Simulation summary

Formula & Symmetry & expt. & Method & Volume [Å³/atom] \\
\hline
Zr$_{8}$B$_{3}$ & #139 & - & DFT-r2SCAN & 19.8 \\
MnTaO4 & P21/c & - & r2SCAN+U & 11.3 \\
CrMnAs & #129 & - & DFT-r2SCAN & 16.1 \\
RbFe$_{2}$N$_{2}$ & #139 & - & DFT-r2SCAN & 14.5 \\
Nb$_{2}$NiOs$_{5}$ & #139 & - & DFT-r2SCAN & 14.5 \\
SrPt3Si2 & P6/mmm & - & DFT-r2SCAN & 17.6 \\
Si$_{3}$B$_{2}$C$_{4}$S & #119 & - & DFT-r2SCAN & 9.8 \\
PbPtF$_{4}$ & #140 & - & DFT-HSE06 & 16.2 \\
Sr$_{2}$ZnH$_{6}$ & #225 & - & DFT-r2SCAN & 11.8 \\
EuBeP & #187 & - & DFT-r2SCAN & 18.0 \\
RbNaS & #129 & volume 27.78 Å³/atom (diffraction) & r2SCAN+rVV10 & 27.2 \\
Li4CuHgO4 & Pmm2 & - & DFT-r2SCAN & 11.3 \\